Crystal	Space group	Case	Functional	Remark	Ionization energy [eV]	expt.
AlN	-	(10-10) slab, 10.8 Å slab	PBEsol+D3(BJ)	-	5.69	AlN (P63mc): ionisation energy 9.5 eV (air-exposed epitaxial film, unchanged after sputter and anneal, synchrotron ARUPS)
ordered Hf0.5Zr0.5S2	#12	sheet, 1-layer slab	LDA	-	6.52	-
PbCdSSe	R3m	(11-20) surface, 6.1 Å film	LDA	-	5.21	-
columbite-type SnO2	-	(100) slab, 9.5 Å slab	PBEsol	-	7.97	SnO2 (rutile, P42/mnm): ionisation energy 8.5 eV
CsCl-type KCl	-	(110) slab, 13.2 Å slab	r2SCAN	-	5.84	KCl (Fm-3m): ionisation energy 8.72 eV (photoelectric threshold)
NiPtO4	#12	sheet, 2 monolayers	LDA	-	7.60	-
α-Li3Sb	-	(0001) slab, 16.7 Å slab	PBE	-	3.11	Li3Sb (α, Na3As type, P63/mmc): ionisation energy 3.9 eV (photoemissive threshold)
ZnLiP	-	(110) film, roughly 14 Å in thickness, outermost Li sites occupied by In	HSE06@PBE	-	4.24	-
Al4PAs2Sb	#8	(010) slab, 6.1 Å slab	HSE06	doubtful: the step to a band edge, which was taken from another method's bands, may not hold here	5.71	-
rock-salt AgCl	Fm-3m	(001) surface, 10.9 Å film	PBEsol	-	5.44	AgCl (Fm-3m): ionisation energy 7.55 eV (UPS)
GaN	-	(10-10) slab, 5.6 Å slab	PBE	-	5.69	GaN (P63mc): ionisation energy 7.5 eV (p-type; sum of electron affinity and band gap)
Al3PAs2	#156	(11-20) slab, 7.9 Å slab	HSE03	-	5.85	-
PtSnS4	#74	(110) slab, 5.1 Å slab	PBE	-	5.53	-
ordered Sb2Te1.5Se1.5	#8	(010) slab, 6.2 Å slab	PBE	-	4.34	-
CdSiCS	P3m1	(11-20) surface, 8.3 Å film	AM05	-	4.37	-
CdS	#194	(10-10) slab, 13.2 Å slab	WC	-	5.76	CdS (P63mc): ionisation energy 7.21 eV
tetragonal HfO2	-	(100) slab, 5.3 Å slab	PBE	-	4.66	-
SnTiS4	#74	(110) slab, 10.2 Å slab	PBE	-	6.27	-
PbMgS2	#59	(010) slab, 17.1 Å slab	LDA	-	4.82	-
ordered In0.5Ga0.5Se	#186	sheet, 1-layer slab	LDA	doubtful	6.22	-
ordered AlAs0.5Sb0.5	#160	(11-20) slab, 10.6 Å slab	PBE0@PBE	-	5.66	-
2H-SnS2	#164	sheet, 2 monolayers	PBE0@PBE	-	7.66	SnS2 (P-3m1): ionisation energy 6.44 eV (single crystal, 300 K, slight surface contamination, possible band bending, XPS)
ordered Al0.5Ga0.5As	#8	(010) slab, 7.9 Å slab	r2SCAN	-	5.63	-
SnZrS4	#74	(110) slab, 10.2 Å slab	PBEsol	-	6.17	-
AlP	-	(110) film, slab thickness of about 10 Å	r2SCAN	-	6.01	-
TiMgN2	#62	(001) slab, 10.7 Å slab	PBE	-	4.05	-
MoSSe	#8	sheet, 1-layer slab	HSE06@PBE	-	5.71	-
Sb2S3	#62	sheet, 1-layer slab	PBE0@PBE	-	6.07	-
HgTe	#216	(110) slab, 11.7 Å slab	HSE06	-	5.35	HgTe (F-43m): ionisation energy 5.5 eV (photoelectric threshold)
In3NAs2	#119	(100) slab, 4.1 Å slab	r2SCAN	-	4.82	-
monoclinic Ga2O3	-	(001) slab, 5.6 Å slab	r2SCAN+D3(BJ)	-	7.06	-
ordered NaCl0.2Br0.8	#139	(100) slab, 8.4 Å slab	HSE06	-	6.85	-